crystal; space group; case; functional; remark; result; experimental value
RbY2InS4; P-6m2; -; PBEsol+SOC; without LO-TO splitting; highest-frequency Γ mode without LO–TO splitting 305 cm^-1; -
NbPt3; P63/mmc; -; DFT-r2SCAN; -; formation energy per atom -0.70 eV per atom; -
ordered ScSe0.5S0.5; R3m, no. 160; -; DFT-PBEsol; -; bulk elastic modulus 98 GPa; -
RbHS; Cmcm; +2% biaxial strain in the (001) plane; BEEF-vdW; -; "energy difference ΔE with respect to the unstrained lattice 1.241 meV per atom; average in-plane stress (σxx + σyy)/2 (tensile > 0) 0.419 GPa"; -
ZrTiSe4; P2/m; -; DFT (LDA); -; density of states within about 0.2 eV of the Fermi energy 0.243 states/eV per atom; -
ordered Mg0.5Cd0.5Se0.25S0.75; Imm2, no. 44; -; DFT-r2SCAN; -; formation energy per atom -1.15 eV per atom; -
TaGeSe2; P-6m2; -; DFT-HSE06; without LO-TO splitting; highest-frequency Γ mode without LO–TO splitting 293 cm^-1; -
chalcopyrite MgGeP2; -; biaxial ε∥ = -1%, (100) plane; DFT-PBEsol; -; volume 21.7 Å³ per atom; -
B4PAs2Sb; Pmm2, no. 25; biaxial ε∥ = +1%, (100) plane; DFT-PBEsol; -; "energy difference ΔE with respect to the unstrained lattice 2.926 meV per atom; average in-plane stress (σxx + σyy)/2 (tensile > 0) 3.345 GPa"; -
ZnIn2Se4; P-42m, no. 111; biaxial ε∥ = -1%, (001) plane; DFT (LDA); -; volume 25.4 Å³ per atom; unstrained ZnIn2Se4 (I-4): volume 26.60 Å³/atom (diffraction)
KLi2VO4; I-42m, no. 121; -; DFT-PBEsol; doubtful; directionally averaged hole effective mass (harmonic mean) 2.741 m_0; -
HfTaAl2; Cmmm, no. 65; -; DFT-PBEsol; -; bulk elastic modulus 140 GPa; -
ScCu2AlO4; P-3m1; -; DFT-PBEsol; -; "lowest ω_opt(Γ) (< 0 if imaginary) 60.04 cm^-1; mean high-frequency relative permittivity 5.958; lattice contribution to the thermal conductivity normal to the c axis at room temperature 11.28 W/m-K; n_avg (long-wavelength limit, mean over directions) 2.441; Δn (ne − no) -0.253"; -
HfIrGa5; P4/mmm; -; DFT-r2SCAN; -; density of states within about 0.2 eV of the Fermi energy 0.342 states/eV per atom; -
ScGaAlN3; Imm2; -2% biaxial strain in the (001) plane; DFT-r2SCAN; -; calculated lowest direct bandgap 2.204 eV; -
Cs2RbWCl6; Fm-3m, no. 225; -; r²SCAN+D3(BJ); -; formation energy per atom -1.66 eV per atom; -
CaNi3Zn2; P6/mmm, no. 191; -; PET-OMat-S (machine-learned potential); -; lowest ω_opt(Γ) (< 0 if imaginary) 58.67 cm^-1; -
Zr2BS MAX phase; -; -; MACE-MPA-0 (machine-learned potential); -; formation energy per atom -1.24 eV per atom; -
Y6In2O; Fm-3m, no. 225; -; PET-OMAD-S (machine-learned potential); -; "G_VRH 35.70 GPa; polycrystalline Young's modulus (Hill) 90.25 GPa; stiffness matrix element C11 101.7 GPa; stiffness matrix element C12 44.79 GPa; stiffness matrix element C44 41.54 GPa; Poisson's ratio from the Hill-averaged bulk and shear moduli 0.264"; -
Au9CdIn2; P-3m1; -; DFT-HSE06; -; formation energy per atom -0.14 eV per atom; -
Ga5N4As; Imm2; -; PET-MAD-S 1.6 (machine-learned potential); without LO-TO splitting; highest-frequency Γ mode without LO–TO splitting 652 cm^-1; -
TiGeO4; I-4m2; -3.6% biaxial strain in the (110) plane; optB88-vdW; doubtful: the cell isn't fully relaxed; volume 10.9 Å³ per atom; -
Ca2CdO3; P-3m1, no. 164; using the Ca2MgO3 cell parameters; G0W0+BSE; -; "binding energy Eb of the lowest-energy direct exciton 0.663 eV; refractive index at 589 nm including excitonic effects 2.064"; -
TaGeSi; C2/m, no. 12; -; DFT-r2SCAN; -; formation energy per atom -0.24 eV per atom; -